First-principles data

NiAs-type MnSb
functional: r2SCAN
magnetization M: 1.87 Bohr magnetons per atom
experiment: saturation moment per atom = 1.75 μB

H12CuGeN2O6 [P-1, no. 2]
functional: vdW-DF-C09
magnetization M: 0.05 Bohr magnetons per atom

PbCrLa3O8 [Cmcm, no. 63]
functional: PBE+U
magnetization M: 0.08 Bohr magnetons per atom

In5Ni2Zr4 [P2/m, no. 10]
functional: PBE
magnetization M: 0.00 Bohr magnetons per atom

SnAuCe [P6_3mc, no. 186], uniaxial [0001] strain of +2%, laterally clamped
functional: RPBE
magnetization M: 0.33 Bohr magnetons per atom

Mn2Pb2Te5 [P-3m1, no. 164]
functional: LDA
magnetization M: 0.90 Bohr magnetons per atom

Heusler SnCo2Ti
functional: r2SCAN
magnetization M: 0.50 Bohr magnetons per atom
experiment: saturation moment per atom = 0.49 μB

MnCoB2 [Pmn21]
functional: LDA
magnetization M: 0.46 Bohr magnetons per atom
experiment: Co0.5Mn0.5B (alloy, Pnma): saturation moment per atom = 0.4245 μB (VSM)

GaFe2O4 [Imma, no. 74], (100) biaxial strain, ε = +0.5%
functional: WC
magnetization M: 0.07 Bohr magnetons per atom
experiment: unstrained GaFe2O4 (spinel, Fd-3m): saturation moment per atom = 0.667 μB (slowly cooled)

VNaKF6 [F-43m, no. 216], (001) biaxial strain, ε = -1%
functional: rSCAN
magnetization M: 0.11 Bohr magnetons per atom

FeNdSi [P4/nmm, no. 129]
functional: PBE
magnetization M: 1.11 Bohr magnetons per atom
experiment: saturation moment per atom = 0.467 μB (PbFCl type)

Cu5FeSe6 [P3m1], +1.5% biaxial strain in the (0001) plane
functional: PBEsol
magnetization M: 0.20 Bohr magnetons per atom